formula  symmetry  system  theory  remark  result  experiment
ordered W0.5Mo0.5O3  P4/nmm  -  PET-MAD-S 1.6 (machine-learned potential)  -  minimum optical phonon frequency ω_min at the Γ point (imaginary modes negative) -168.5 cm^-1  -
Ge5C  P2/m  -  PBEsol  -  D(E) averaged from about 0.4 eV below to about 0.4 eV above E_F 0.135 states/eV per atom  -
PtCo7Ge7Si  Cm  -3% biaxial strain in the (010) plane, other dimensions held  PBE  doubtful  D(E) averaged from about 0.4 eV below to about 0.4 eV above E_F 0.548 states/eV per atom  -
TiCoNiSi6  P3m1  +1% uniaxial strain along [1-100]  PBEsol  -  atomic volume 14 Å³ per atom  -
BrF3 (bromine trifluoride)  Cmc21  -  SCAN  -  conduction-band effective mass 1.42 m_0  -
Ti3Sr2BaO9  P-3m1  (0001) plane strained biaxially by +1%  PBE  -  strain component in the direction normal to (0001) -0.560 %  -
Sn5Si3  P3m1  -  MACE-MPA-0 (machine-learned potential)  without LO-TO splitting  ω_max(Γ) 408 cm^-1  -
Ni2Fe5  C2/m  -  PBE  -  unit cell dimension a 16.78 Å; b-axis lattice constant 3.936 Å; lattice parameter c 2.469 Å; density ρ 8.159 g/cm3; mean nearest-neighbour distance 2.438 Å; angle β between the conventional lattice vectors a and c 97.99 deg  -
MoNbN2  P-6m2  -  SevenNet-l3i5 (machine-learned potential)  -  second-order elastic constant C44 93.93 GPa; ν_VRH 0.380; polycrystalline longitudinal sound velocity 7.130 km/s; aggregate shear-wave velocity V_S 3.142 km/s; Θ_D (elastic) 481.2 K  -
CuAg2Co  P2/m  (010) plane strained biaxially by +1.6%  EAM (force field)  -  atomic volume 15 Å³ per atom  -
SnGe2Si2  Cm  +0.5% biaxial strain in the (001) plane  r2SCAN  -  atomic volume 24 Å³ per atom  -
ordered Mg0.2Zn0.8O  R3m  -  LDA  -  conduction-band effective mass 0.16 m_0  -
layered hexagonal aluminum nitride  P63/mmc  (10-10) plane strained biaxially by +1.5%  PBE  -  lattice parameter c 4.250 Å; density ρ 3.362 g/cm3; mean nearest-neighbour distance 1.911 Å; minimum first-shell coordination distance d_min of N 1.911 Å; longest N bond length in the first coordination shell 2.125 Å; strain component in the direction normal to (10-10) -1.329 %  unstrained AlN (P63mc): density 3.255 g/cm³
AlBN2  P-3m1  at 1.5 GPa  PBE+D3(BJ)  -  unit cell dimension a 2.862 Å; lattice parameter c 13.09 Å; density ρ 2.354 g/cm3; mean nearest-neighbour distance 1.653 Å; minimum first-shell coordination distance d_min of Al 1.653 Å; longest Al bond length in the first coordination shell 1.653 Å  -
Co5Fe2  I4/mmm  -1.5% (001) biaxial strain, out-of-plane dimension fixed  EAM (force field)  -  energy difference ΔE with respect to the unstrained lattice 5.145 meV/atom; direction-averaged in-plane stress σ_ip (positive for tension) -5.250 GPa  -
MnNiP  P-62m  -3.6% biaxial strain in the (0001) plane  PBE  -  total magnetic moment per atom 0.6 μ_B/atom  -
NiGaZn2  P4/mmm  -  PBE  -  formation energy per atom -0.1 eV atom⁻¹  -
Ga2Te2S  -  2D slab, at the lattice parameters of In2Te2S  HSEsol  -  computed VBM–CBM gap 0.0 eV  -
ordered NiP0.5As0.5  C2/m  under an applied pressure of 6 GPa  PBEsol  -  longest Ni bond length in the first coordination shell 2.555 Å; volumetric change -3.269 %  -
CdLaLiAs2  Pmmm  -  PET-OMat-S (machine-learned potential)  -  minimum optical phonon frequency ω_min at the Γ point (imaginary modes negative) 40.15 cm^-1  -
TaN  P63/mmc  -  LDA  -  atomic volume 10 Å³ per atom  volume 9.89 Å³/atom (diffraction)
Ga5InN6  Cm  -  PBEsol  -  computed VBM–CBM gap 1.2 eV  -
AsTaCl8  P2  -  PBE+D3(BJ)  without LO-TO splitting  ω_max(Γ) 391 cm^-1  -
Ga4PAsSb2  Pm  under uniaxial strain of -2.4% in the [100] direction  PBEsol  -  energy difference ΔE with respect to the unstrained lattice 2.988 meV/atom; uniaxial normal stress (compression negative) -1.542 GPa  -